At the rev-vdW-DF2 level, Ge2SiC (P-6m2) (at 6 GPa) shows a volume of 16.5 Å³ per atom.
At the PET-OMat-S (machine-learned potential) level, rhombohedral HfZr3N4 (R-3m, no. 166) (-2.25% uniaxial strain along [0001]) shows a volume of 11.9 Å³ per atom.
At the SevenNet-0 (machine-learned potential) level, rhombohedral Pb2HfTiO6 (R3m, no. 160) shows a volume of 13.7 Å³ per atom.
At the PET-MAD-S 1.6 (machine-learned potential) level, rhombohedral Na3AsS3 (trisodium trithioarsenite) (R3c, no. 161) shows a volume of 22.0 Å³ per atom. As measured, Na3AsS3 (P213) has a volume of 22.45 Å³/atom (diffraction).